Calculated properties

Task: estimate the DFT-PBEsol result for CoNi5 (P-62m).
Answer: a 4.244 angstrom, lattice parameter c 3.999 angstrom, density 9.382 g/cc, mean distance to the closest neighbouring atom 2.446 angstrom, minimum first-shell distance around Ni 2.444 angstrom and d_max from Ni to its first coordination shell 2.453 angstrom

Task: estimate the HSE06+D3 result for C8H18As2O4 (C2/m) (remark: doubtful: two programs disagree under rVV10).
Answer: a 13.06 angstrom

Q: What does DFT-PBEsol give for CrF6Tl (R-3, #148)?
A: The a is 5.115 angstrom, the lattice parameter c is 14.22 angstrom, the density is 5.727 g/cc, the mean distance to the closest neighbouring atom is 1.932 angstrom, the minimum first-shell distance around F is 1.894 angstrom and the d_max from F to its first coordination shell is 1.894 angstrom.

Task: estimate the DFT (r2SCAN) result for Hf3O10Sr4 (I4/mmm, #139) (-0.5% biaxial strain in the (110) plane).
Answer: a 4.096 angstrom, lattice parameter c 28.95 angstrom, density 7.150 g/cc, mean distance to the closest neighbouring atom 2.187 angstrom, minimum first-shell distance around Hf 2.047 angstrom and d_max from Hf to its first coordination shell 2.069 angstrom

Q: What does DFT (r2SCAN) give for MnP-type GeNi (+1% biaxial strain in the (001) plane)?
A: The a is 5.379 angstrom, the unit-cell edge length b is 3.468 angstrom, the lattice parameter c is 5.749 angstrom, the density is 8.135 g/cc, the mean distance to the closest neighbouring atom is 2.330 angstrom and the minimum first-shell distance around Ni is 2.330 angstrom.
Experiment gives GeNi (Pnma) a = 5.4, b = 3.45, c = 5.85 Å (powder, X-ray diffraction, on the paper's own axes).

Q: What does hybrid DFT (HSE06) give for O8Pb2Zr3 (C2/m, #12)?
A: The a is 12.60 angstrom, the unit-cell edge length b is 6.456 angstrom, the lattice parameter c is 5.543 angstrom, the density is 6.406 g/cc, the mean distance to the closest neighbouring atom is 2.121 angstrom and the angle β between the conventional lattice vectors a and c is 110.2 degrees.

Q: What does DFT (r2SCAN) give for Mo2Au (I4/mmm) (at 15 GPa)?
A: The a is 2.636 angstrom, the lattice parameter c is 13.18 angstrom, the density is 14.10 g/cc, the mean distance to the closest neighbouring atom is 2.636 angstrom, the minimum first-shell distance around Au is 2.636 angstrom and the d_max from Au to its first coordination shell is 2.876 angstrom.

Task: estimate the DFT (r2SCAN) result for VMn2GaO6 (R3) (-1.6% biaxial strain in the (0001) plane).
Answer: a 4.981 angstrom, lattice parameter c 13.87 angstrom, density 5.461 g/cc, mean distance to the closest neighbouring atom 1.928 angstrom, minimum first-shell distance around O 1.910 angstrom and d_max from O to its first coordination shell 2.107 angstrom